DFT results

- Zn5Te4Se in P3m1: G0W0 with spin-orbit coupling theoretical E_gap 1.50 eV
- intermetallic Mg17GaAl11 in Cm, interstitial Li: DFT-r2SCAN interstitial lithium binding energy -0.95 eV, insertion voltage for a single Li atom -0.95 V, volume change on inserting one Li atom 20.2 Å^3, difference in total cell magnetic moment (with minus without one interstitial Li atom) 0.00 μ_B
- Ga15Mo8SbO48 in Fmm2: r2SCANh theoretical SOC-corrected band gap 0.74 eV, density 6.05 g/cm^3, ΔE vs. competing phases 64 meV per atom
- ScPdAg2 in I4/mmm: DFT-r2SCAN formation energy -0.46 eV atom⁻¹
- BaCd2O3 in Pmmn: DFT-r2SCAN density 7.07 g/cm^3, ΔE vs. competing phases 18 meV per atom, atomisation energy per atom 3.87 eV atom⁻¹
- Cu2CdSnTe3Se in Cm, (100) surface: r2SCAN+rVV10 (remark: may be polar) E_surf 0.50 J/m²
- CdSe2O5 in C2/c: r2SCAN+rVV10 mean atomic volume 14.7 Å³ per atom; vs lab value: volume = 14.89 Å³/atom (298 K, diffraction)
- cerium bismuth telluride (Ce3BiTe2) in P-3m1: r2SCAN+rVV10 formation energy -1.51 eV atom⁻¹
- SiAs in P6_3/mmc: the study of doping limits (r2SCAN+rVV10, against HSE06's band edges) lowest Fermi level attainable by p-type doping, referenced to the VBM -0.97 eV, n-type doping limit below the CBM -0.625 eV
- α-BaZrF6: r2SCAN+rVV10 density 5.14 g/cm^3, ΔE vs. competing phases -8 meV per atom, atomisation energy per atom 5.91 eV atom⁻¹
- intermetallic ThAu2 in P6/mmm, (10-12) surface: r2SCAN+rVV10 E_surf 1.50 J/m²
- intermetallic FeCo4Al in P3m1: DFT-r2SCAN Fermi velocity (RMS average) 5.08 10⁵ m/s, plasma frequency ωp along a 6.51 eV, unscreened plasma frequency along b 6.51 eV, plasma frequency along the c axis 5.54 eV
- Zn14AuGaTi16O48 in R3: HSEsol magnetization M 0.00 μB/atom
- TiCr5 in Cmmm: DFT-r2SCAN mean atomic volume 13.6 Å³ per atom
- BaSr2(AsO4)2 in R-3m: DFT-r2SCAN formation energy -2.51 eV atom⁻¹
- hafnium cobalt phosphide (Hf2CoP) in P2_1/m, (100) surface, nonmagnetic calculation: DFT-r2SCAN work function φ 4.05 eV